{"compound": "zinc-blende magnesium selenide", "space_group": "F-43m", "system": "(110) facet, slab thickness = 8.4 Å", "method": "PBE+D3(BJ)+SOC", "IP [eV]": 6.22}
{"compound": "orthorhombic Al2GaAs3", "space_group": "Imm2", "system": "(100) facet, slab thickness = 4.0 Å", "method": "DFT-HSE06", "IP [eV]": 5.97}
{"compound": "LiAlF4", "system": "(110) film, about 9 Å thick", "method": "DFT-PBE", "IP [eV]": 9.64}
{"compound": "orthorhombic titania", "space_group": "Pnma", "system": "(001) facet, slab thickness = 13.6 Å", "observed": "TiO2 (P42/mnm): ionisation energy 7.36 eV (single crystal, (001) face, photoelectron spectroscopy)", "method": "DFT-PBE", "IP [eV]": 6.58}
{"compound": "Mg3Zn2O5", "space_group": "I4/mmm", "system": "(110) surface, 6.4 Å film", "method": "WC", "IP [eV]": 4.60}
{"compound": "CdZn3S2Se2", "space_group": "P3m1", "system": "(11-20) surface, 8.0 Å film", "method": "DFT-PBE", "IP [eV]": 5.88}
{"compound": "rhombohedral NbTaLi2O6", "space_group": "R-3", "system": "(11-20) facet, slab thickness = 10.3 Å", "method": "AM05", "IP [eV]": 6.89}
{"compound": "cubic thallium hexachlorostannate", "space_group": "Fm-3m", "system": "(111) facet, slab thickness = 17.8 Å", "method": "HSE06@PBE", "IP [eV]": 8.28}
{"compound": "ZrTiO4", "space_group": "P21", "system": "(100) surface, 14.5 Å film", "method": "DFT-PBE", "IP [eV]": 7.00}
{"compound": "1T-tin(IV) selenide", "system": "free-standing 2D crystal, 3-layer slab", "method": "PBE+D3(BJ)", "IP [eV]": 5.90}
{"compound": "indium(III) arsenide", "system": "thin (110)-oriented layer, roughly 9 Å in thickness, outermost As sites occupied by P", "method": "DFT-PBE", "IP [eV]": 5.03}
{"compound": "wurtzite MgO", "space_group": "P63mc", "system": "(10-10) surface, 11.4 Å film", "observed": "MgO (Fm-3m): ionisation energy 6.7 eV (MIES)", "method": "DFT (LDA)", "IP [eV]": 5.77}
{"compound": "GaTiCl6", "system": "V_Ti^0 center in a sheet, supercell of 32 atoms", "method": "DFT-PBE", "IP [eV]": 7.69}
{"compound": "germanium oxide", "system": "thin (0001)-oriented layer, ~10 Å thick", "method": "r2SCAN+D3(BJ)", "IP [eV]": 8.70}
{"compound": "orthorhombic GaInAsSb", "space_group": "Pmm2", "system": "(100) facet, slab thickness = 19.7 Å", "method": "DFT-PBE", "IP [eV]": 4.55}
{"compound": "ferroelectric orthorhombic hafnium dioxide", "system": "(100) facet, slab thickness = 10.4 Å", "method": "vdW-DF-cx", "IP [eV]": 7.09}